GGA-PBEsol predicts that CdZnS2 (P3m1) (remark: without LO-TO splitting) has an ω_max(Γ) of 335 cm⁻¹.

PET-MAD-S 1.6 (machine-learned potential) gives NNa2O6V (R32, #155) (remark: without LO-TO splitting) an ω_max(Γ) of 1331 cm⁻¹.

PET-MAD-S 1.6 (machine-learned potential) gives Li3Sn2Bi2 intermetallic (C2/m, #12) (remark: without LO-TO splitting) an ω_max(Γ) of 350 cm⁻¹.

In the lab, ScN (Fm-3m) shows a highest zone-centre phonon of 340.7 cm⁻¹ (film, spectroscopic ellipsometry). GGA-PBEsol predicts that rock-salt ScN (Fm-3m) (+1.12% shear strain between [110] and [001]) (remark: without LO-TO splitting) has an ω_max(Γ) of 307 cm⁻¹.

r2SCAN+D3(BJ)-ATM predicts that NaLaZr2O6 (Amm2) (remark: without LO-TO splitting) has an ω_max(Γ) of 774 cm⁻¹.

MACE-MPA-0 (machine-learned potential) predicts that manganese chromium fluoride (MnCrF4) (Cmmm, #65) (remark: without LO-TO splitting) has an ω_max(Γ) of 462 cm⁻¹.

SevenNet-l3i5 (machine-learned potential) predicts that thorium silicide (Th3Si2) (P4/mbm, #127) (remark: without LO-TO splitting) has an ω_max(Γ) of 310 cm⁻¹.

LAK gives a nanosheet of molybdenum telluride (MoTe2) (remark: without LO-TO splitting) an ω_max(Γ) of 290 cm⁻¹.